Within r²SCANh, trigonal Mn4Nb2O9 (P-3c1, trigonal) is found to have a spin moment of Mn of 4.18 μB. In experiments on it, the ordered moment is 5 μB (for Mn, approximate, neutron diffraction). Within vdW-DF3-opt2, L21 Ru2MnGa is found to have a spin moment of Mn of 2.52 μB. Within AM05, helvite (Be3Mn4Si3O12S) is found to have a spin moment of Mn of 3.89 μB. hexagonal barium manganese trioxide (P63mc, hexagonal) was studied in DFT (PBE), where its spin moment of Mn equals 2.21 μB. Measurements on BaMnO3 (hexagonal, P63/mmc) find an ordered moment of 3 μB (for Mn, 1.8 K). tetragonal Mn15Si26 (I-42d, tetragonal) was studied in revPBE+D3, where its spin moment of Mn equals 0.00 μB. rutile manganous fluoride was studied in RPBE, where its spin moment of Mn equals 4.24 μB. In the lab, it shows an ordered moment of 5 μB (rutile, for Mn). hexagonal Mn5Si3 (P63/mcm) was studied in LAK, where its spin moment of Mn equals 3.43 μB. Experiment gives it an ordered moment of 2.3 μB (for Mn, the largest of the sites' moments). Within HSE06 hybrid DFT, manganese(II) aluminate spinel (Fd-3m, cubic) is found to have a spin moment of Mn of 4.01 μB. Experimentally, it has an ordered moment of 3.58 μB (spinel, for Mn, 4.2 K, tetrahedral site, inversion 0.042, not corrected for inversion, neutron diffraction).